## In2Ga3As4Sb in I-4m2
WC results
theoretical band gap: 0.00 eV

## Sc4RhAu2Ga in R-3m
PBEsol results
density of states within about 0.2 eV of the Fermi level: 0.672 states/eV per atom
shear modulus (Hill average): 39.03 GPa
Young's modulus (Hill average): 105.2 GPa
elastic constant C11: 174.0 GPa
elastic constant C12: 95.93 GPa
elastic constant C13: 73.38 GPa

## Ti4TaAl5 in P4/mmm, (001) biaxial strain, ε = +1.6%
SCAN+rVV10 results
density of states within about 0.2 eV of the Fermi level: 0.732 states/eV per atom

## Mg2BeCd3Se6 in P3m1
LDA results
remark: doubtful: it includes the strain energy of another functional's geometry
formation energy: -0.74 eV/atom

## IrPt4Ni3Si4 in Pm
TPSS results
density of states within about 0.4 eV of the Fermi level: 0.250 states/eV per atom

## POBr3 in Aem2
rev-vdW-DF2 results
volume: 29.6 Å³/atom
measured: POBr3 (Pnma): volume 29.13 Å³/atom (diffraction)

## CoPdCu4Zn6 in I4/mmm
AM05 results
theoretical band gap: 0.00 eV

## PbGeS2O8 in R-3m, keeping the BaGeS2O8 lattice
HSE06 results
theoretical smallest direct gap: 4.424 eV